DFT results

Task: estimate the r2SCAN result for bismuth(III) fluoride (P6₃/mmc).
Answer: CBM effective mass 2.15 m_0

Q: What does r2SCAN give for GaAlO₃ (R32)?
A: The CBM effective mass is 0.35 m_0.

Task: estimate the r2SCAN result for ilmenite-type magnesium metagermanate (R3̄).
Answer: CBM effective mass 0.37 m_0

Task: estimate the r2SCAN result for RbBiF₄ (P4/mmm).
Answer: CBM effective mass 0.54 m_0

Task: estimate the r2SCAN+rVV10 result for Zn2SeCl2 (I-4m2).
Answer: CBM effective mass 0.29 m_0

Task: estimate the r2SCAN+rVV10 result for indium oxide bromide (Pmmn).
Answer: CBM effective mass 0.29 m_0

Task: estimate the r2SCAN+D4 result for ThTe₂I₂ (C2/m).
Answer: CBM effective mass 0.48 m_0

Q: What does r2SCAN give for Na₂BaSnS₄ (I4̄2m)?
A: The CBM effective mass is 0.49 m_0.

Task: estimate the r2SCAN result for cubic strontium titanium trioxide (Pm3̄m).
Answer: CBM effective mass 0.69 m_0
Experiment gives SrTiO3 (Pm-3m) an electron mass of 1.5 mₑ (a cyclotron mass, at a low temperature, by quantum oscillations, on electron-doped single crystals).

Task: estimate the r2SCAN result for Rb₂NaInO₃ (Cmme).
Answer: CBM effective mass 0.36 m_0

Task: estimate the r2SCAN+rVV10 result for KCu2TaS4 (Ama2).
Answer: CBM effective mass 2.02 m_0

Task: estimate the r2SCAN+rVV10 result for CaIn₂Te₄ (I4̄2m).
Answer: CBM effective mass 0.18 m_0

Q: What does r2SCAN give for KAuO2 (Cmcm)?
A: The CBM effective mass is 1.23 m_0.

Task: estimate the r2SCAN result for RbCuO (Pnma).
Answer: CBM effective mass 1.29 m_0

Task: estimate the r2SCAN result for zinc tetraphosphide (P4₁2₁2).
Answer: CBM effective mass 1.49 m_0

Task: estimate the r2SCAN+rVV10 result for KMn₂AsSe (I4mm).
Answer: CBM effective mass 1.41 m_0